Calculated properties

Compound & Space group & Case & Functional & Calculated electronic band gap [eV] & lab value \\
\hline
Hf2WS3Se3 & P3m1 & - & HISS & 0.00 & - \\
rocksalt strontium oxide & - & at p = 4 GPa & HSE06@PBE & 5.00 & SrO (Fm-3m) at ambient pressure: band gap 5.7 eV \\
tetragonal Ru-Rh-Pt compound RuRh2Pt & I-4m2 & uniaxial strain ∥ [001]: +0.5% & r2SCAN+rVV10 & 0.00 & - \\
trigonal Pb3Zn3SeTe5 & P3m1 & at p = 1.5 GPa & DFT-HSE06 & 0.48 & - \\
Sr2Bi2O7 & Imma & - & DFT-HSE06 & 1.80 & - \\
hexagonal Ba-Au compound BaAu & P63/mmc & - & HISS & 0.00 & - \\
hexagonal scandium copper silicide (ScCuSi) & P63/mmc & (0001) biaxial strain, ε = -1.6% & DFT (LDA) & 0.00 & - \\
monoclinic Be3ZnSeTe3 & Pm & (100) biaxial strain, ε = +2% & DFT (LDA) & 1.42 & - \\
rhombohedral ordered In0.6Al0.4As & R3m & uniaxial strain ∥ [0001]: +3% & GW (G₀W₀@r2SCAN) & 0.82 & - \\
monoclinic barium tin lead germanide (Ba6Sn2PbGe3) & C2 & - & r2SCAN+SOC & 0.00 & - \\
rhombohedral CsScSeTe & R3m & - & GW (G₀W₀@HSE06) & 2.39 & - \\
orthorhombic V-Zn compound V3Zn & Cmmm & - & HSE12s & 0.00 & - \\
wurtzite GaP & P63mc & - & QSGW & 2.46 & GaP (P63mc): band gap 2.19 eV (nanostructure, film, 10 K, photoluminescence excitation) \\
rhombohedral Ta-Be-Co compound Ta2BeCo3 & R-3m & - & DFT-PBEsol & 0.00 & - \\
rhombohedral B2PSb & R3m & at p = 12 GPa & CAM-B3LYP & 3.63 & - \\
monoclinic CuHg2GaTe3S & Cm & - & DFT-HSE06 & 0.66 & - \\
orthorhombic HfSiC2 & Pmc21 & -3.6% biaxial (001) strain at constant perpendicular cell length & TASK & 0.67 & - \\
trigonal HfSn4S6Se4 & P3m1 & (0001) biaxial strain, ε = +0.75% & rVV10 & 0.38 & - \\
wurtzite zinc telluride & P63mc & applied [0001]–[1-100] shear of +1.12% & evGW0@r2SCAN & 2.60 & ZnTe (P63mc): band gap 2.3 eV (nanostructure, micro-photoluminescence of single nanowires at room temperature) \\
Th3P4-type hafnium(IV) nitride & - & uniaxial strain ∥ [110]: -1.5% & DFT-r2SCAN & 1.31 & unstrained Hf3N4 (I-43d): band gap 2.05 eV (soft X-ray absorption and emission spectroscopy) \\
monoclinic Ta-Mo compound Ta4Mo & C2/m & - & vdW-DF-C09 & 0.00 & - \\
BaScGaTe4 & P-42m & - & LAK & 2.22 & - \\
rhombohedral Cs-Be-Bi compound Cs4BeBi2 & R-3m & - & r2SCAN0 & 1.96 & - \\
trigonal In4Al2PAs5 & P3m1 & - & DFT-HSE06 & 1.13 & - \\
orthorhombic Cu-In compound Cu3In4 & Cmmm & constrained to the Rh3In4 lattice & DFT-HSE06 & 0.00 & - \\
tetragonal calcium cobalt platinum nitride (Ca2CoPtN) & P4/mmm & - & PBEsol+DMFT & 0.00 & - \\
cubic InB3N4 & P-43m & at p = 12 GPa & DFT-HSE06 & 4.71 & - \\
rhombohedral Cu2Ga2S3Se & R3m & - & HISS & 0.00 & CuGaS1.5Se0.5 (alloy, I-42d): band gap 2.29 eV (experimental value quoted from Samanta) \\
monoclinic Ba2MgCdZn2Se6 & C2/m & (010) biaxial strain, ε = +1.6% & DD-RSH-CAM & 3.24 & - \\
orthorhombic LaTaN2O & Pmc21 & - & WC & 1.05 & LaTaN2O (perovskite): optical gap 2.0 eV (powder, 298 K, diffuse reflectance onset) \\
α-germanium telluride & - & uniaxial strain ∥ [1-100]: +1%, transverse dimensions constant & DFT-r2SCAN & 0.55 & unstrained GeTe (distorted rock salt, R3m): band gap 0.6 eV \\
hexagonal silver nickel silicide (Ag2NiSi) & P63/mmc & - & HISS & 0.00 & - \\